| formula | space group | measured | method | result |
|---|---|---|---|---|
| Cu2In2Se3S | C2 | CuInSe1.5S0.5 (alloy, I-42d): band gap = 1.1 eV (film, 295 K, optical transmission) | HSE06 hybrid DFT | computed E_gap 0.95 eV |
| ScAlCO | P6_3mc | - | PBEsol, with the gap widened to HSE06's | high-frequency dielectric constant with the band gap corrected to the HSE06 value 6.8; static dielectric constant with the band gap corrected to the HSE06 value 20.9 |
| Cu2Te | C2/m | - | r2SCAN+rVV10 | shear modulus of elasticity 22 GPa; E 55 GPa |
| AgCu2NbSe4 | P-42m | - | ensemble Monte Carlo (on r2SCAN's valleys corrected by HSE06) | electron drift velocity at 100 kV/cm 0.28 10⁷ cm/s |